Simulation summary

r2SCAN gives PtAlO2 [R-3m] a calculated density of 10.17 g/cm³, a decomposition energy (negative if stable) of -9 meV atom⁻¹, a cohesive energy per atom of 5.94 eV per atom and an electronic density of states at the Fermi level N(EF) of 0.12 per eV per atom.
G0W0 from r2SCAN predicts that ZnCd2S3 [Imm2] has a calculated G₀W₀ quasiparticle band gap of 2.62 eV.
r2SCAN predicts that Ni2ZrCaAs2 [P-3m1] has an enthalpy of formation of -0.97 eV per atom.
r2SCAN predicts that the (021) surface plane of Pd5KSb3 [Cmcm] has a surface energy per unit area of 0.76 J m⁻².
RPBE gives the (10-10) surface plane of CaCu5-type Cu5Sr [P6/mmm] (remark: relaxed again to a volume 8% larger than its try's) a hydrogen adsorption energy calculated with the RPBE functional of -0.48 eV, an oxygen adsorption energy calculated with the RPBE functional of -1.13 eV and a ΔE_H* − ΔE_O* (RPBE) of 0.65 eV.
the study of doping limits (r2SCAN+rVV10, against HSE06's band edges) predicts that ZnMg3S4 [P-43m] has an n-type Fermi-level pinning position below the conduction band edge of 0.052 eV and a p-type doping limit above the VBM of 0.37 eV.
r2SCAN+D4 predicts that GaAgP2S6 [C2] has a bulk elastic modulus of 34 GPa.
r2SCAN predicts that the (110) surface plane of BeLi2GeO4 [I-4] has a surface energy per unit area of 1.58 J m⁻².
r2SCAN predicts that ZnNi2La3 [P21/c] has a calculated density of 7.19 g/cm³, a decomposition energy (negative if stable) of 22 meV atom⁻¹, a cohesive energy per atom of 4.02 eV per atom and an electronic density of states at the Fermi level N(EF) of 0.75 per eV per atom.
PBE0 predicts that CuCaBa4Si8B4O28 [Fmm2] has a calculated lowest direct bandgap of 5.23 eV, a calculated density of 3.74 g/cm³ and a decomposition energy (negative if stable) of 3 meV atom⁻¹.
r2SCAN+rVV10 gives Ga11FeSe30 [P1] a net magnetic moment μ of 0.00 Bohr magnetons per atom.
HSE06+MBD-FI (on r2SCAN+rVV10's structures) predicts that CrTe5 [P2/m] (scheme: MBD-FI, parts: layers) has an exfoliation energy at the HSE06+MBD-FI level of 21.61 meV Å⁻².
r2SCAN gives TiLu2O5 [Pnma] a volume of 12.8 Å3/atom.
r2SCAN predicts that NiFeSb4 [P2/m] has a bulk elastic modulus of 82 GPa.
r2SCAN gives Sr2NiGa [R3m] a calculated density of 3.95 g/cm³, a decomposition energy (negative if stable) of 18 meV atom⁻¹, a cohesive energy per atom of 3.06 eV per atom and an electronic density of states at the Fermi level N(EF) of 0.88 per eV per atom.
r2SCAN+U gives monoclinic NiYO3 a net magnetic moment μ of 0.20 Bohr magnetons per atom.
r2SCAN+U gives SrNi2As2O8 [I41cd] a volume of 11.7 Å3/atom.
r2SCAN predicts that InCrCo2 [Fm-3m] has a shear modulus μ of 69 GPa and a tensile modulus of 176 GPa.
r2SCAN gives Mg56Si7CN48 [F222] a net magnetic moment μ of 0.00 Bohr magnetons per atom.
r2SCAN gives Ti4HfN4 [C2/m] a calculated density of 7.11 g/cm³, a decomposition energy (negative if stable) of 53 meV atom⁻¹, a cohesive energy per atom of 6.68 eV per atom and an electronic density of states at the Fermi level N(EF) of 0.57 per eV per atom.
r2SCAN predicts that NdCo12B6 [R-3m] has a volume of 9.9 Å3/atom.
r2SCAN gives the (10-11) surface plane of Ti3Y4PbO14 [R-3m] a surface energy per unit area of 1.16 J m⁻².
PBEsol gives Zr3P [P42/n] an enthalpy of formation of -0.95 eV per atom.
PBEsol predicts that the (010) surface plane of Bi3Sc4Te [Cmmm] has a surface energy per unit area of 0.54 J m⁻².
HSE06 predicts that Mg2CdTe3 [Cc] has a calculated band gap of 2.71 eV.
r2SCAN gives MnHf3N [Cmcm] a net magnetic moment μ of 0.00 Bohr magnetons per atom.
r2SCAN predicts that Re4PaY [P-3m1] has an enthalpy of formation of -0.20 eV per atom.
r2SCAN gives the (001) surface plane of Sn2Cu2La [P4/nmm] (remark: on the La side of (001), next to La) a r²SCAN barrier height ΔE‡ for dissociating adsorbed CO2 of 0.75 eV and a DFT-r2SCAN energy of side-by-side CO2 dissociation products of -1.06 eV.
r2SCAN predicts that Ca3Na2Si3O10 [C2/c] has a volume of 13.1 Å3/atom. As measured, it has a volume of 13.76 Å³/atom (diffraction).
r2SCAN predicts that the (112) surface of Cu5Zn4Te3O18 [C2/c] has a surface energy per unit area of 0.98 J m⁻².
r2SCAN+rVV10 predicts that the (11-22) surface plane of HgRbAs [P63/mmc] has a surface energy per unit area of 0.46 J m⁻².
vdW-DF-cx gives BaPbO2 [C2/c] a calculated density of 8.03 g/cm³.